## orthorhombic Ni2Ti2GeSi (#31), (100) surface, d_slab = 7.3 Å
DFT (LDA) results
density of states within about 0.2 eV of the Fermi level: 1.012 states/eV per atom

## AgAl (R-3m)
WC results
density of states within about 0.2 eV of the Fermi level: 0.314 states/eV per atom
mean Fermi velocity: 10.34 10⁵ m/s

## NbCrSe2S2, sheet
HSEsol results
remark: doubtful: this k-mesh is coarse for a metal
work function: 5.78 eV

## monoclinic SnHf3Ge2Si2O16 (#5)
SevenNet-l3i5 (machine-learned potential) results
shear modulus (Hill average): 75.11 GPa
Young's modulus (Hill average): 201.2 GPa
highest zone-centre vibration of the computed cell: 850.0 cm⁻¹
energy of mixing from Sn2GeSiO8 and Hf2GeSiO8 in the I-4 structure: -0.937 meV/atom
Poisson's ratio (Hill average): 0.340
longitudinal speed of sound in a polycrystal: 6.431 km/s

## tetragonal AlZr2 (#140), neutral N in an interstitial position (N_i), 24-site supercell
r²SCAN+SOC results
density of states within about 0.4 eV of the Fermi level: 0.856 states/eV per atom

## monoclinic AgAu3Pd2 (#12), (100) surface, d_slab = 11.6 Å
DFT-r2SCAN results
work function: 5.15 eV

## Li2SnN2 (P-3m1), neutral Sn vacancy, 45-atom cell, from the pure elements
DFT-PBEsol results
defect formation energy: 6.96 eV

## rock-salt ScAs (Fm-3m)
PET-OMat-S (machine-learned potential) results
volume: 20.7 Å³/atom
observed: volume 20.39 Å³/atom (diffraction)

## hexagonal Nb2TaN3 (#187), vanadium-for-Nb substitution, +1.5% (0001) epitaxial strain, dopant fraction 1/8
PET-MAD-S 1.6 (machine-learned potential) results
substitution energy: 0.34 eV

## LaYGeO5 (Pc), neutral H interstitial, 32-atom cell, from the pure elements
SCAN results
remark: doubtful: it includes the strain energy of another functional's geometry
defect formation energy: 1.95 eV

## Be4NiSi (F-43m), Ge substituting for Be, 1 in 16
RPBE results
density of states within about 0.4 eV of the Fermi level: 0.262 states/eV per atom

## ZnTe (F-43m), (110) surface, 13.1 Å film
GLLB-SC results
theoretical smallest direct gap: 2.644 eV
observed: bulk ZnTe (sphalerite, F-43m): band gap 2.25 eV (at Γ)

## Pt3SSe5, sheet
DFT (LDA) results
remark: doubtful
electron affinity: 4.47 eV

## CrB-type ScSi (Cmcm)
PET-OMAD-S (machine-learned potential) results
energy of formation: -0.91 eV/atom

## hexagonal ordered W0.5Mo0.5S2 (#187), neutral vacancy on the S sublattice (V_S) (next to 3 W), 24-site supercell
PBE0@PBE results
theoretical widest gap near the Fermi level: 1.537 eV
theoretical gap between filled and empty levels: 1.537 eV
observed: undoped W0.5Mo0.5S2 (alloy, P63/mmc): band gap 1.4 eV (photoluminescence at ambient conditions)

## rhombohedral ZnCdSeTe (#160), neutral vacancy on the Cd sublattice (V_Cd), 28-site supercell
PBE+D4 results
largest spin moment on one atom: 0.000 μB

## cubic HgCdRb2F6 (#225)
DFT-PBE results
elastic Debye temperature: 226.8 K

## triclinic Al4In2NP5 (#1), neutral P-on-Al antisite (P_Al) (site 3 of 4), 24-site supercell
r²SCANh results
theoretical widest gap near the Fermi level: 0.419 eV
theoretical gap between filled and empty levels: 0.000 eV
net spin moment of the cell: 0.000 μB
largest spin moment on one atom: 0.000 μB

## monoclinic ordered Si2.5Ge0.5N4 (#6)
DFT-PBE results
energy of formation: -0.91 eV/atom

## orthorhombic TiHfGe2Si2 (#22), (110) surface, d_slab = 8.7 Å
DFT-PBE results
mean distance to the nearest neighbour: 2.555 Å
distance between the film's outermost nuclei: 8.039 Å
shortest distance between two atoms: 2.423 Å

## orthorhombic ordered Zr0.5Hf0.5O2 (#59), (010) surface, d_slab = 3.5 Å
DFT (LDA) results
theoretical smallest direct gap: 3.725 eV

## Mn2IrGe (F-43m), (110) surface, 6.2 Å film
DFT-r2SCAN results
remark: doubtful: it includes the strain energy of another functional's geometry
surface energy: 0.76 J/m2

## monoclinic Si3CGe2 (#8)
DFT-PBEsol results
lattice constant a: 12.12 Å
lattice constant b: 3.596 Å
lattice constant c: 10.35 Å

## tetragonal ordered Ge0.5Si0.5O2 (#113), (100) surface, d_slab = 4.4 Å
DFT-PBE results
mean distance to the nearest neighbour: 1.680 Å
distance between the film's outermost nuclei: 3.810 Å
shortest distance between two atoms: 1.631 Å

## tetragonal ordered FeS0.5Se0.5 (#99)
rSCAN results
density of states within about 0.2 eV of the Fermi level: 0.578 states/eV per atom
mean Fermi velocity: 2.884 10⁵ m/s

## cubic BSb, (110) surface, d_slab = 3.7 Å
vdW-DF-cx results
remark: doubtful: it includes the strain energy of another functional's geometry
surface energy: 1.15 J/m2

## hexagonal Nb5TaN6 (#189), (10-10) surface, d_slab = 4.4 Å
DFT-PBE results
mean distance to the nearest neighbour: 2.117 Å
distance between the film's outermost nuclei: 2.797 Å
shortest distance between two atoms: 2.075 Å

## rhombohedral ordered Ge0.25Si0.75 (#160), (11-20) surface, slab thickness 7.8 Å, H-passivated
DFT-PBE results
theoretical band gap: 1.19 eV

## orthorhombic ordered WGe0.5Si1.5 (#38), (010) surface, d_slab = 6.9 Å
DFT-PBEsol results
remark: doubtful: it includes the strain energy of another functional's geometry
surface energy: 2.36 J/m2

## monoclinic ScYSi2O7 (#5), neutral vacancy on the Si sublattice (V_Si), 33-site supercell
DFT-r2SCAN results
remark: doubtful: the run may have ended in a false, metastable or unconverged electronic or spin state
mean outward shift of the defect site's first shell of neighbours: 0.029 Å
largest shift of a host atom: 0.678 Å

## NbC, (001) film, about 11 Å thick, with titanium in place of the outermost niobium
DFT-PBE results
mean distance to the nearest neighbour: 2.151 Å
height between the outermost atoms: 8.860 Å
distance from a replaced site to the nearest atom of the rest of the film: 2.056 Å

## rhombohedral SiTiN2 (#166), (11-20) surface, d_slab = 6.9 Å
DFT (LDA) results
density of states within about 0.2 eV of the Fermi level: 0.389 states/eV per atom